DFT results

HSE06+D3(BJ) run on trigonal Pt5Se6Te4 (No. 164), In-on-Pt substitution (next to 3 Se and 3 Te), 1 in every 20 substituted finished: density of states within about 0.4 eV of the Fermi level = 0.205 states/eV per atom
HSE06 run on Fe2Si4Zr3, (010)-oriented film, ≈8-Å-thick layer with the outermost Fe substituted by Mn, indices in the ordered crystal's lattice basis finished: computed band gap = 0.00 eV
HSE06 run on double perovskite InNbO6Sr2(010) (No. 14), 11.5 Å thick film finished: computed band gap = 4.20 eV
r2SCAN run on monoclinic Cd2Pb2SSn4Te7 (No. 8) finished: computed band gap = 0.00 eV
r2SCAN-L run on orthorhombic KNaPdS2 (No. 36) (remark: doubtful: it includes the strain energy of another functional's geometry) finished: formation energy = -1.00 eV/atom
HISS run on ZrP2O6F2, H substituting for F in a sheet, 1 in 6 finished: computed widest gap near the Fermi level = 7.152 eV, computed gap between filled and empty levels = 7.152 eV
r2SCAN+D3(BJ) run on La5Ag3 (P4/mmm), (110) surface, 13.3 Å film finished: work function = 2.84 eV
r2SCAN run on tetragonal In5PtZr (No. 123), neutral C interstitial defect, supercell of 28 atoms finished: largest shift of a host atom = 0.404 Å
r2SCAN run on cubic AlMgNbRu (No. 216), neutral Mg antisite on the Ru site, relative to the pure elements, supercell of 32 atoms finished: formation energy = 4.66 eV
SevenNet-0 (machine-learned potential) run on rhombohedral CrInO3 (No. 148) finished: elastic constant C44 = 64.20 GPa, Poisson's ratio (Hill average) = 0.350, longitudinal speed of sound in a polycrystal = 6.540 km/s, transverse speed of sound in a polycrystal = 3.145 km/s, elastic Debye temperature = 463.6 K
r2SCAN+D4 run on monoclinic Al3Cu7 (No. 12) finished: density of states within about 0.2 eV of the Fermi level = 0.248 states/eV per atom
r2SCAN run on tetragonal O3W (No. 113), Re-on-W substitution, 1 in every 8 substituted (remark: doubtful) finished: net spin moment of the cell = 0.333 μB, largest spin moment on one atom = 0.060 μB
r2SCAN run on orthorhombic Pb4S3Se(010) (No. 59), 9.0 Å thick film finished: electron affinity = 3.39 eV
r2SCAN run on CoAu8 (I4/mmm), (100) surface, 8.7 Å film (remark: not the ground state; doubtful: the reference from which the result counts may be unsound) finished: surface energy = 1.02 J/m2
r2SCAN run on orthorhombic Ag3Ba4Cu (No. 25), neutral Ag antisite on the Cu site, supercell of 32 atoms finished: largest shift of a host atom = 0.088 Å
HSE06+D3(BJ) run on V2O5 (P21/c), sheet, 2 layers finished: computed smallest direct gap = 3.967 eV, hole mass (harmonic mean over directions) = 5.177 m_e [measured: bulk V2O5 (Pmmn): smallest direct gap 2.3 eV (powder, diffuse reflectance)]
r2SCAN run on monoclinic BrCuI2(110) (No. 11), 11.2 Å thick film finished: mean distance to the nearest neighbour = 2.457 Å, distance between the film's outermost nuclei = 11.21 Å, shortest distance between two atoms = 2.278 Å
r2SCAN run on monoclinic Pt6Rh2Ru(010) (No. 12), 7.7 Å thick film finished: work function = 5.49 eV
r2SCAN run on Ga5AlN3As3 (P31m), (10-10) surface, 5.3 Å film finished: mean distance to the nearest neighbour = 2.026 Å, distance between the film's outermost nuclei = 4.520 Å, shortest distance between two atoms = 1.863 Å
r2SCAN0 run on O3Rh2(II) finished: computed widest gap near the Fermi level = 3.701 eV, computed gap between filled and empty levels = 3.701 eV [measured: Rh2O3 (I, R-3c): band gap 1.4 eV]
PBEsol run on monoclinic Li4SSe4Si2Te (No. 8) finished: hole mass (harmonic mean over directions) = 1.226 m_e, shear modulus (Hill average) = 12.23 GPa, Young's modulus (Hill average) = 32.37 GPa, highest zone-centre vibration of the computed cell = 462.5 cm⁻¹, energy of mixing from Li2SiSe2S and Li2SiTeSe2 in the Cmc21 structure = 10.67 meV/atom, Poisson's ratio (Hill average) = 0.323
N12-SX run on YCuSe2 (P3m1) finished: computed band gap = 2.07 eV
SevenNet-0 (machine-learned potential) run on tetragonal AlFe2W (No. 123) finished: shear modulus (Hill average) = 26.63 GPa, Young's modulus (Hill average) = 75.86 GPa, elastic constant C11 = 161.5 GPa, elastic constant C12 = 156.8 GPa, elastic constant C13 = 159.3 GPa, elastic constant C33 = 295.3 GPa
HISS run on CdZnSSe (Pmn21) finished: computed smallest direct gap = 2.662 eV [measured: Cd0.5Zn0.5S0.5Se0.5 (wurtzite, P63mc): band gap 2.43 eV (film, 300 K, optical transmission)]